DFT results

## monoclinic ZnBi2F8 [C2/m]
WC results
remark: without LO-TO splitting
highest phonon wavenumber at q = 0 (without LO–TO splitting): 534 1/cm

## orthorhombic RuPtO4 [Cmmm]
HISS results
remark: doubtful: the run may have ended in a false, metastable or unconverged electronic or spin state; without LO-TO splitting
highest phonon wavenumber at q = 0 (without LO–TO splitting): 837 1/cm

## orthorhombic CoPt3O6 [Cmmm], at 2 GPa
hybrid DFT (HSE06) results
remark: not the ground state; without LO-TO splitting
highest phonon wavenumber at q = 0 (without LO–TO splitting): 783 1/cm

## rhombohedral SrRuPb2O6 [R-3]
hybrid DFT (HSE06) results
remark: without LO-TO splitting
highest phonon wavenumber at q = 0 (without LO–TO splitting): 666 1/cm

## B20 CoSi [P213], [111] axis strained uniaxially by +1.5%
DFT (PBEsol) results
remark: without LO-TO splitting
highest phonon wavenumber at q = 0 (without LO–TO splitting): 436 1/cm
measured: unstrained CoSi (P213): highest zone-centre phonon 420 cm⁻¹ (single crystal, infrared reflectivity)

## tetragonal TlAgCd2F4Cl2 [I4mm], at 1 GPa
DFT (r2SCAN) results
remark: without LO-TO splitting
highest phonon wavenumber at q = 0 (without LO–TO splitting): 463 1/cm

## NaAu3SnTe4 [P-43m]
SevenNet-l3i5 (machine-learned potential) results
remark: without LO-TO splitting
highest phonon wavenumber at q = 0 (without LO–TO splitting): 172 1/cm

## tetragonal LaSc2Ga3 [P4/mmm], +0.8% equibiaxial strain in (001)
PET-OMAD-S (machine-learned potential) results
remark: without LO-TO splitting
highest phonon wavenumber at q = 0 (without LO–TO splitting): 215 1/cm

## trigonal InGa3P3Sb [P3m1], +0.8% equibiaxial strain in (11-20)
DFT (r2SCAN) results
remark: without LO-TO splitting
highest phonon wavenumber at q = 0 (without LO–TO splitting): 358 1/cm

## orthorhombic KNa2ZnH5 [Immm], -0.5% equibiaxial strain in (001)
r²SCAN+D3(BJ)-ATM results
remark: without LO-TO splitting
highest phonon wavenumber at q = 0 (without LO–TO splitting): 1332 1/cm

## orthorhombic BiSbO4 [Cmc21]
DFT (PBEsol) results
remark: without LO-TO splitting
highest phonon wavenumber at q = 0 (without LO–TO splitting): 769 1/cm
measured: BiSbO4 (C2/c): highest zone-centre phonon 783 cm⁻¹ (powder, Raman)

## tetragonal TeS2 [P41212]
DFT (r2SCAN) results
remark: without LO-TO splitting
highest phonon wavenumber at q = 0 (without LO–TO splitting): 352 1/cm

## MnNiSi4 [P4/mmm]
DFT (PBEsol) results
remark: without LO-TO splitting
highest phonon wavenumber at q = 0 (without LO–TO splitting): 501 1/cm

## orthorhombic SrAgZnAl2 [Imm2]
DFT (PBEsol) results
remark: without LO-TO splitting
highest phonon wavenumber at q = 0 (without LO–TO splitting): 309 1/cm

## ZnCN2 [I-42d], at 4 GPa
DFT (PBEsol) results
remark: without LO-TO splitting
highest phonon wavenumber at q = 0 (without LO–TO splitting): 2122 1/cm

## wurtzite SiC, [11-20] axis strained uniaxially by +1%
DFT (r2SCAN) results
remark: without LO-TO splitting
highest phonon wavenumber at q = 0 (without LO–TO splitting): 844 1/cm
measured: unstrained SiC (3-layer polytype, F-43m): highest zone-centre phonon 795 cm⁻¹ (Raman)